First-principles data

formula & symmetry & case & method & polycrystalline longitudinal sound velocity [km/s] & vt (polycrystal) [km/s] & elastic Debye temperature θD [K] & measured \\
\hline
rock-salt PbSe & Fm-3m & - & DFT-LDA & 3.424 & 1.915 & 210.3 & longitudinal speed of sound = 3.22 km/s (NaCl type), transverse speed of sound = 1760 m/s (NaCl type), Debye temperature = 138 K (cubic, single crystal) \\
Heusler TiCu2Al & - & pressure: 8 GPa & PET-OMAD-S (machine-learned potential) & 6.087 & 2.997 & 431.5 & - \\
gamma-CuI & F-43m & - & PET-OMAD-S (machine-learned potential) & 3.398 & 1.594 & 179.4 & longitudinal speed of sound = 2.797 km/s (zincblende, single crystal, 300 K, Hill average of single-crystal constants, ultrasonic pulse), Debye temperature = 165 K (from elastic constants, from the elastic constants measured by Hanson et al.) \\
cubic Ga3BAs4 & P-43m & - & GGA-PBEsol & 5.320 & 3.132 & 379.7 & - \\